How well do first-principles methods describe Na2Cd(SO4)2·2H2O (P21/c)?

Volume
- calculated, DFT (r2SCAN): 10.7 Å³/atom
- calculated, r2SCAN+rVV10: 10.44 Å³/atom
- expt.: 10.84 Å³/atom (diffraction)